Simulation summary

[DFT-PBE] Ge3N4 in I-43d: unit-cell parameter a = 6.879 Å, crystallographic density D_x = 5.589 g cm⁻³, average nearest-neighbor distance ⟨d_NN⟩ = 1.866 Å, minimum nearest-neighbour distance for Ge = 1.866 Å [expt.: Ge3N4 (rhombohedral, R-3): density = 5.25 g/cm³ (pycnometry)]
[DFT-PBEsol] OsTcO6 in P4/mmm, at 4 GPa: unit-cell parameter a = 5.239 Å, c-axis lattice parameter = 3.699 Å, crystallographic density D_x = 6.282 g cm⁻³, average nearest-neighbor distance ⟨d_NN⟩ = 1.849 Å, minimum first-shell distance around Os = 1.849 Å, ΔV/V_0 = -1.578 %
[DFT (LDA)] Mn6ZnGeC2 in P4/mmm, +1% uniaxial strain along [001]: unit-cell parameter a = 3.715 Å, c-axis lattice parameter = 7.539 Å, crystallographic density D_x = 7.845 g cm⁻³, average nearest-neighbor distance ⟨d_NN⟩ = 2.015 Å, minimum first-shell distance around Zn = 2.627 Å, longest Zn bond length in the first coordination shell = 2.701 Å
[rev-vdW-DF2] MgSn2GeO4 in Cm, at 1 GPa: unit-cell parameter a = 4.755 Å, lattice parameter b = 4.486 Å, c-axis lattice parameter = 11.34 Å, crystallographic density D_x = 5.557 g cm⁻³, average nearest-neighbor distance ⟨d_NN⟩ = 2.029 Å, minimum first-shell distance around Sn = 2.109 Å
[DFT-PBE] Co₁₀LaNd in Pmmm: unit-cell parameter a = 3.963 Å, lattice parameter b = 4.972 Å, c-axis lattice parameter = 8.691 Å, crystallographic density D_x = 8.460 g cm⁻³, average nearest-neighbor distance ⟨d_NN⟩ = 2.505 Å, minimum first-shell distance around La = 2.915 Å
[DFT-r2SCAN] BaCaO₆Ti₂ in Amm2, (001) plane strained biaxially by -1%: unit-cell parameter a = 7.740 Å, lattice parameter b = 5.522 Å, c-axis lattice parameter = 5.654 Å, crystallographic density D_x = 5.073 g cm⁻³, average nearest-neighbor distance ⟨d_NN⟩ = 2.034 Å, minimum first-shell distance around Ba = 2.762 Å
[DFT-PBEsol] tetragonal strontium zirconium oxide in I4/mcm, (001) plane strained biaxially by +1.2%: unit-cell parameter a = 5.813 Å, c-axis lattice parameter = 8.282 Å, crystallographic density D_x = 5.384 g cm⁻³, average nearest-neighbor distance ⟨d_NN⟩ = 2.193 Å, minimum first-shell distance around Sr = 2.612 Å, longest Sr bond length in the first coordination shell = 2.906 Å [expt.: unstrained SrZrO3 (tetragonal perovskite, I4/mcm): density = 5.3 g/cm³ (1173 K, theoretical density); unstrained SrZrO3 (tetragonal, I4/mcm): a = 5.85, c = 8.295 Å (high-temperature form, above 900 C)]
[DFT-r2SCAN] R-phase BFO (remark: not the ground state): unit-cell parameter a = 5.598 Å, c-axis lattice parameter = 13.98 Å, crystallographic density D_x = 8.215 g cm⁻³, average nearest-neighbor distance ⟨d_NN⟩ = 2.011 Å [expt.: a = 5.581, c = 13.876 Å (rhombohedral perovskite, 298 K), density = 8.4 g/cm³]
[DFT-PBE] CaMg₂Ni₉ in R-3m: unit-cell parameter a = 4.851 Å, c-axis lattice parameter = 23.50 Å [expt.: a = 4.905, c = 23.787 Å (PuNi3 type)]
[PBE+U] Ca₂O₁₀RbV₃ in P4/mmm: unit-cell parameter a = 3.743 Å, c-axis lattice parameter = 14.67 Å
[DFT-PBE] Fe₂Mn₂Ni₅Pt in P4mm, under uniaxial strain of +1% in the [001] direction: unit-cell parameter a = 2.644 Å, c-axis lattice parameter = 17.48 Å, crystallographic density D_x = 9.653 g cm⁻³, average nearest-neighbor distance ⟨d_NN⟩ = 2.537 Å, minimum first-shell distance around Pt = 2.644 Å, longest Pt bond length in the first coordination shell = 2.672 Å
[DFT-PBEsol] CoCu₂Ni₂ in R3m, at 15 gigapascals: unit-cell parameter a = 2.417 Å, c-axis lattice parameter = 29.83 Å, crystallographic density D_x = 10.02 g cm⁻³, average nearest-neighbor distance ⟨d_NN⟩ = 2.401 Å, minimum first-shell distance around Co = 2.377 Å, longest Co bond length in the first coordination shell = 2.459 Å
[DFT-PBE] double perovskite strontium copper tungstate: unit-cell parameter a = 5.447 Å, c-axis lattice parameter = 8.666 Å, crystallographic density D_x = 6.700 g cm⁻³, average nearest-neighbor distance ⟨d_NN⟩ = 2.087 Å [expt.: a = 5.428, c = 8.413 Å (powder XRD)]
[PBE+U] Fe₃MnNa₄O₈ in P2/m: unit-cell parameter a = 5.252 Å, lattice parameter b = 6.196 Å, c-axis lattice parameter = 5.667 Å, lattice angle β of the conventional cell = 107.2 degrees
[DFT-PBE] Mn₂NiZn in P4/mmm: unit-cell parameter a = 2.929 Å, c-axis lattice parameter = 6.136 Å, crystallographic density D_x = 7.381 g cm⁻³, average nearest-neighbor distance ⟨d_NN⟩ = 2.552 Å, minimum first-shell distance around Zn = 2.629 Å, longest Zn bond length in the first coordination shell = 3.068 Å
[DFT-PBEsol] collinsite (Ca₂H₄MgO₁₀P₂), (001) plane strained biaxially by +1%: unit-cell parameter a = 5.496 Å, lattice parameter b = 5.761 Å, c-axis lattice parameter = 6.758 Å, crystallographic density D_x = 2.942 g cm⁻³, average nearest-neighbor distance ⟨d_NN⟩ = 1.489 Å, minimum first-shell distance around Ca = 2.375 Å [expt.: Ca2H4MgO10P2 (P-1): a = 5.734, b = 6.78, c = 5.441 Å (single crystal, single-crystal diffractometry, on the paper's own axes); unstrained Ca2H4MgO10P2 (collinsite, P-1): density = 2.99 g/cm³ (single crystal, measured specific gravity, may contain some Fe)]
[DFT-PBE] AlBi₂FeO₆ in R3 (remark: not the ground state): unit-cell parameter a = 5.549 Å, c-axis lattice parameter = 13.87 Å, crystallographic density D_x = 8.036 g cm⁻³, average nearest-neighbor distance ⟨d_NN⟩ = 2.009 Å, minimum first-shell distance around Bi = 2.290 Å, longest Bi bond length in the first coordination shell = 2.516 Å
[DFT-PBEsol] ZrPtSi2 in Pmn21: unit-cell parameter a = 4.064 Å, lattice parameter b = 5.750 Å, c-axis lattice parameter = 5.296 Å, crystallographic density D_x = 9.190 g cm⁻³, average nearest-neighbor distance ⟨d_NN⟩ = 2.572 Å, minimum first-shell distance around Zr = 2.755 Å
[PBE+U] BiMn₆O₈ in Fm-3m: unit-cell parameter a = 9.856 Å
[DFT-r2SCAN] NbTi5C2N2 in C2, +2% biaxial strain in the (001) plane: unit-cell parameter a = 9.288 Å, lattice parameter b = 5.396 Å, c-axis lattice parameter = 5.743 Å, crystallographic density D_x = 5.279 g cm⁻³, average nearest-neighbor distance ⟨d_NN⟩ = 2.119 Å, minimum first-shell distance around N = 2.107 Å
[DFT-r2SCAN] BrClK₂ in R-3m, (0001) plane strained biaxially by +0.5%: unit-cell parameter a = 4.580 Å, c-axis lattice parameter = 22.23 Å, crystallographic density D_x = 2.388 g cm⁻³, average nearest-neighbor distance ⟨d_NN⟩ = 3.204 Å, minimum first-shell distance around K = 3.178 Å, longest K bond length in the first coordination shell = 3.281 Å
[DFT (LDA)] wurtzite indium(III) arsenide in P6₃mc, (11-20) plane strained biaxially by -2.4%: unit-cell parameter a = 4.206 Å, c-axis lattice parameter = 6.833 Å, crystallographic density D_x = 5.889 g cm⁻³, average nearest-neighbor distance ⟨d_NN⟩ = 2.583 Å, minimum first-shell distance around In = 2.583 Å, longest In bond length in the first coordination shell = 2.600 Å [expt.: unstrained InAs (wurtzite, P63mc): a = 4.274 Å; unstrained InAs (zincblende, F-43m): density = 5.67 g/cm³ (300 K)]
[DFT-PBEsol] KO₆ScZr₂ in Amm2: unit-cell parameter a = 8.196 Å, lattice parameter b = 5.684 Å, c-axis lattice parameter = 5.979 Å, crystallographic density D_x = 4.322 g cm⁻³, average nearest-neighbor distance ⟨d_NN⟩ = 2.085 Å
[DFT-PBE] Cd2BiTaO6 in R-3, -1% biaxial strain in the (0001) plane: unit-cell parameter a = 5.762 Å, c-axis lattice parameter = 14.68 Å, crystallographic density D_x = 8.389 g cm⁻³, average nearest-neighbor distance ⟨d_NN⟩ = 2.086 Å, minimum first-shell distance around Bi = 2.369 Å, longest Bi bond length in the first coordination shell = 2.369 Å